Computed values

## C8H18P2O4 (space group C2/m)
r2SCAN+D3(BJ) results
computed direct band gap: 4.550 eV

## CuMoO4 (space group Cmcm), +2.4% uniaxial strain along [100], other dimensions held
HSE06 hybrid DFT results
average nearest-neighbor distance ⟨d$_{NN}$⟩: 1.801 Å
shortest O–neighbor distance in the first coordination shell: 1.695 Å
longest O bond length in the first coordination shell: 2.013 Å

## carbon tetraiodide (space group #121), +1.6% uniaxial strain along [110]
HSE06+D3 results
computed direct band gap: 2.141 eV

## Co$_2$MoTi$_3$ (space group #164)
MACE-MPA-0 (machine-learned potential) results
bulk modulus K: 182 GPa

## Sc2SbBi (space group R-3m)
SOGGA results
computed energy band gap: 0.0 eV

## MoNiH$_6$ (space group #166)
r2SCAN meta-GGA results
E$_{form}$: 0.4 eV/atom

## Al$_4$Ga$_2$Sb$_5$As (space group #8)
PET-MAD-S 1.6 (machine-learned potential) results
lowest Γ-point phonon frequency excluding acoustic modes (imaginary reported as negative): 48.41 cm^-1

## Sr2ZrTiO6 (space group P4/mmm), on the lattice of Ca2ZrTiO6
revTPSS results
remark: doubtful
directionally averaged hole effective mass (harmonic mean): 1.221 mₑ

## SnZnAsP (space group #24), +2.4% uniaxial strain along [100]
HSE06 hybrid DFT results
CBM effective mass: 0.07 mₑ

## InPdPt$_2$Mg$_4$ (space group #166)
DFT (PBEsol) results
second-order elastic constant C$_{33}$: 182.3 GPa
second-order elastic constant C$_{44}$: 31.67 GPa
ν$_{VRH}$: 0.346
longitudinal sound speed in the polycrystalline material: 4.056 km s⁻¹
v$_t$ (polycrystal): 1.968 km s⁻¹
Debye characteristic temperature from elastic data: 257.9 K

## InPd$_3$Sc$_4$ (space group #166)
PET-OMat-S (machine-learned potential) results
second-order elastic constant C$_{44}$: 20.62 GPa
ν$_{VRH}$: 0.374
longitudinal sound speed in the polycrystalline material: 4.464 km s⁻¹
v$_t$ (polycrystal): 2.003 km s⁻¹
Debye characteristic temperature from elastic data: 250.6 K

## C$_{10}$H$_7$F$_2$N$_3$O (space group #2), at 2 GPa
PBEsol+D3 results
remark: doubtful
directionally averaged hole effective mass (harmonic mean): 1.983 mₑ

## Al$_4$Ni$_2$AgIr (space group #166)
rSCAN results
remark: doubtful: it includes the strain energy of another functional's geometry
E$_{form}$: -0.6 eV/atom

## Sb3Ga3N5As (space group P3m1), +1% biaxial strain in the (0001) plane, other dimensions held
r2SCAN+rVV10 results
N(E) within ~0.4 eV of E$_F$: 0.212 states/eV per atom

## S$_2$I (space group #12)
HSE06+D3(BJ) results
V/N: 25 Å³ per atom

## CdI2-type hafnium disulfide, -1% uniaxial strain along [0001]
HSE06+D3 results
cell parameter a: 3.617 Å
lattice parameter c: 5.962 Å
density: 5.964 g cm⁻³
average nearest-neighbor distance ⟨d$_{NN}$⟩: 2.532 Å
shortest S–neighbor distance in the first coordination shell: 2.532 Å
longest S bond length in the first coordination shell: 2.532 Å
observed: unstrained HfS2 (CdI2 type, P-3m1): a = 3.632 Å; unstrained HfS2 (hexagonal, P-3m1): density 6.03 g/cm³ (theoretical density)

## In$_3$AuSr$_4$ (space group #25)
HSE06 hybrid DFT results
N(E) within ~0.2 eV of E$_F$: 0.596 states/eV per atom

## SnSr$_2$Ba$_2$S$_5$ (space group #1), P1 order with 56% unlike pairs
WC results
remark: doubtful: it includes the strain energy of another functional's geometry
total-energy difference E − E(ordered Cm): -9.440 meV atom⁻¹

## Ru7Ga3 (space group C2/m)
MVS results
N(E) within ~0.2 eV of E$_F$: 0.831 states/eV per atom

## TiZrAs$_2$Se$_2$ (space group #15)
DFT-LDA results
remark: doubtful: it includes the strain energy of another functional's geometry
E$_{form}$: -1.1 eV/atom

## Sc$_4$AsSb$_2$Bi (space group #10), at 0.5 GPa
PET-MAD-S 1.6 (machine-learned potential) results
V/N: 24 Å³ per atom

## Ba4MgO5 (space group I4/m)
r2SCAN meta-GGA results
remark: doubtful
directionally averaged hole effective mass (harmonic mean): 1.011 mₑ

## ZrO2 (space group Pca21), +1.5% biaxial strain in the (010) plane
PET-MAD-S 1.6 (machine-learned potential) results
V/N: 12 Å³ per atom
observed: unstrained ZrO2 (Pca21): volume 11.28 Å³/atom (diffraction)

## Mo2IrO6 (space group P-3m1)
DFT (PBEsol) results
remark: not the ground state
net magnetization: 0.4 μ_B/atom

## GaCoLaSi (space group #63)
PBEsol+DMFT results
long-time d-shell moment in the paramagnet (maximum over sites): 0.184 μ_B
highest instantaneous on-site magnetic moment of the d electrons: 1.390 μ_B
mass enhancement m*/m: 1.208

## Ga$_2$Pd$_5$Mg (space group #139), on the lattice of MgPd5Cd2
r2SCAN+rVV10 results
N(E) within ~0.2 eV of E$_F$: 0.367 states/eV per atom

## Ge$_3$As$_2$Sb (space group #12)
HSE06+D3 results
computed energy band gap: 0.6 eV

## PdNi$_2$Co (space group #123)
WC results
net magnetization: 0.8 μ_B/atom

## cubic antiperovskite Ca$_3$GeO
HSE06 hybrid DFT results
computed energy band gap: 0.5 eV
observed: Ca3GeO (Imma): band gap 0.8 eV (powder, diffuse reflectance)

## Zn$_4$Sr$_3$Si$_2$ (space group #12)
optB88-vdW results
remark: doubtful: it includes the strain energy of another functional's geometry
E$_{form}$: -0.4 eV/atom

## C$_8$H$_6$Se$_2$ (space group #14), at 3 GPa
HISS results
computed energy band gap: 3.1 eV

## La$_2$GeI$_2$ (space group #166)
HSE06 hybrid DFT results
computed direct band gap: 0.776 eV